DFT results

When MoBr6 (Im-3m) is calculated with LDA, the cell volume per atom is 37 A^3/atom.
We ran MACE-MPA-0 (machine-learned potential) on TiTaNbC3 (I4mm) (+1% uniaxial strain along [110]) and found that its cell volume per atom is 11 A^3/atom.
When tetragonal CaBaSn2O6 (P4/mmm) is calculated with GGA-PBE, the lowest zone-center optical phonon frequency (negative if imaginary) is -125.8 1/cm, the relative permittivity ε_r (electronic contribution, averaged over directions) is 4.651 and the direction-averaged n(0) is 2.157.
When hexagonal MoFeCo2P2 (P-62m) (under uniaxial strain of +1% in the [0001] direction) is calculated with GGA-PBE, the magnetization M is 0.4 μ_B/atom.
We ran PET-OMat-S (machine-learned potential) on InGaAlSb3 (Imm2) (+2% biaxial strain in the (100) plane) and found that its cell volume per atom is 33 A^3/atom.
When NiAs-type IrSn is calculated with PW91, the lowest zone-center optical phonon frequency (negative if imaginary) is 99.02 1/cm.
Experiment gives C (diamond) a bulk modulus of 443 GPa (isothermal). When lonsdaleite (C) is calculated with CHGNet 0.3.0 (machine-learned potential), the incompressibility is 341 GPa.
When B6O (R-3m) (-0.8% uniaxial strain along [1-100]) is calculated with HSE06@PBE, the calculated E_gap is 2.8 eV.
When HfV2 (Fd-3m) is measured, the volume is 16.87 Å³/atom (diffraction). When C15 HfV2 is calculated with PET-OMAD-S (machine-learned potential), the cell volume per atom is 16 A^3/atom.
We ran PET-MAD-S 1.6 (machine-learned potential) on cubic Cu2O (Pn-3m) (under uniaxial strain of -1.5% in the [111] direction) and found that its lowest zone-center optical phonon frequency (negative if imaginary) is 60.37 1/cm.
We ran GGA-PBEsol on orthorhombic InSbS4 (Cmmm) and found that its lowest zone-center optical phonon frequency (negative if imaginary) is -89.79 1/cm.
When wurtzite GaP (under uniaxial strain of -1% in the [11-20] direction) is calculated with GGA-PBEsol, the average lateral strain is 0.210 %.
When trigonal CdMgTe2 (P3m1) is calculated with mBJ, the directionally averaged hole effective mass (harmonic mean) is 0.445 m₀.
When cubic MnAuNiGe (F-43m) is calculated with GGA-PBEsol, the D_calc is 11.26 g cm⁻³, the mean nearest-neighbour (NN) spacing is 2.638 Å, the cell parameter a is 6.093 Å and the mean distance between the gold site and the 8 closest atoms is 2.638 Å.
When orthorhombic Tl2Ba2CuO6 (Cmce) ((001) in-plane biaxial strain of -0.8%) is calculated with GGA-PBE (remark: doubtful), the strain perpendicular to the (001) plane is 0.674 %.
We ran revPBE on rhombohedral Li2BiNbO6 (R-3) and found that its calculated E_gap is 1.5 eV.
We ran r²SCAN on a nanosheet of TiF3 (strained -1% along both in-plane axes) and found that its magnetization M is 0.2 μ_B/atom.
When orthorhombic ZrTiH2 (Pmmm) ([010] axis strained by +3%, remaining dimensions unchanged) is calculated with RPBE, the mean density of states in a window of roughly ±0.2 eV centred on E_F is 0.636 states/eV per atom, the average Fermi velocity is 2.643 10⁵ m/s, the E(ε) − E(0) is 5.668 meV per atom and the longitudinal stress in uniaxial tension (+) or compression (−) is 4.845 GPa.
When tetragonal SnCd7S2Se6 (P4mm) is calculated with LDA, the mean density of states in a window of roughly ±0.4 eV centred on E_F is 0.179 states/eV per atom.
We ran GGA-PBEsol on tetragonal ZrVN2 (P4/mmm) (under uniaxial strain of +2.25% in the [110] direction) and found that its cell parameter a is 3.111 Å, its length of lattice vector c is 4.351 Å, its D_calc is 6.712 g cm⁻³, its mean nearest-neighbour (NN) spacing is 2.171 Å, its minimum first-shell coordination distance d_min of V is 2.171 Å and its d_max from V to its first coordination shell is 2.229 Å.
When rhombohedral LiIn (R-3m) is calculated with r²SCAN, the mean density of states in a window of roughly ±0.2 eV centred on E_F is 0.428 states/eV per atom, the average Fermi velocity is 9.693 10⁵ m/s and the energy per atom referenced to the Fd-3m structure is 142.3 meV per atom.
We ran r²SCAN on CaF2-type AuIn2 and found that its mean density of states in a window of roughly ±0.2 eV centred on E_F is 0.335 states/eV per atom, its average Fermi velocity is 11.89 10⁵ m/s, its G_Hill is 22.45 GPa, its VRH-averaged elastic modulus E is 60.80 GPa, its c11 is 93.82 GPa and its c12 is 57.14 GPa.
When TiS (P63/mmc) is calculated with rVV10, the mean density of states in a window of roughly ±0.2 eV centred on E_F is 0.565 states/eV per atom.
We ran RPBE on MgTaOs2C4 (P4mm) (remark: doubtful: it includes the strain energy of another functional's geometry) and found that its formation energy from the elements is 0.5 eV atom⁻¹.
When tetragonal TiRuO4 (P-42_1m) is calculated with r²SCAN, the formation energy from the elements is -2.2 eV atom⁻¹.
We ran MACE-MPA-0 (machine-learned potential) on rhombohedral InAlBi2 (R-3m) and found that its cell volume per atom is 29 A^3/atom.
We ran GGA-PBE on CuAl2-type Zr2Ni (under uniaxial strain of -1.5% in the [100] direction) and found that its mean density of states in a window of roughly ±0.2 eV centred on E_F is 1.080 states/eV per atom, its E(ε) − E(0) is 0.863 meV per atom and its longitudinal stress in uniaxial tension (+) or compression (−) is -0.978 GPa.
When a nanosheet of GaSbSeTe2 is calculated with GGA-PBEsol (remark: doubtful), the conduction band minimum below the vacuum level is 4.6 eV.
When Ge3N4 (P31c) is calculated with r²SCAN, the cell volume per atom is 12 A^3/atom.
When rhombohedral SnCSi6 (R3m) ((0001) in-plane biaxial strain of +1%) is calculated with PW91 (remark: doubtful), the mean density of states in a window of roughly ±0.2 eV centred on E_F is 0.082 states/eV per atom.
We ran GGA-PBEsol on monoclinic ZrTiH4 (C2/m) ((001) in-plane biaxial strain of -1%) and found that its density of states at the Fermi level is 0.268 states/eV per atom, its E(ε) − E(0) is 0.788 meV per atom and its average in-plane normal stress (+ tensile, − compressive) is -1.528 GPa.
We ran GGA-PBEsol on trigonal In2AsSb (P3m1) and found that its c44 is 19.92 GPa, its polycrystalline Poisson's ratio ν (Hill average) is 0.301, its theoretical Vickers hardness (H_v, empirical model) is 3.318 GPa, its longitudinal sound velocity v_l (polycrystalline) is 3.700 km/s, its v_t (polycrystal) is 1.974 km/s and its θ_D from the mean sound velocity is 208.1 K.